DFT results

hafnium tantalum niobium nitride HfTaNb2N4 in P-6m2, ordering with P-6m2 symmetry, 20% of pairs unlike by PET-OMat-S (machine-learned potential) -> bulk modulus 315 GPa
magnesium tantalum oxide MgTa2O6 in Cmmm by HSE06@PBE -> theoretical band gap 4.46 eV [expt.: MgTa2O6 (P42/mnm): band gap = 4.28 eV (absorption edge in optical transmission)]
hafnium tin selenide HfSn3Se8 in Cmmm, under 1.5 GPa by PET-MAD-S 1.6 (machine-learned potential) -> volume 25.0 Å³/atom
ordered Hf0.5Ti0.5Ge in Amm2, (001)-plane biaxial strain: +2% by PET-OMAD-S (machine-learned potential) -> energy relative to the unstrained cell 9.785 meV/atom, mean in-plane stress, positive in tension 4.477 GPa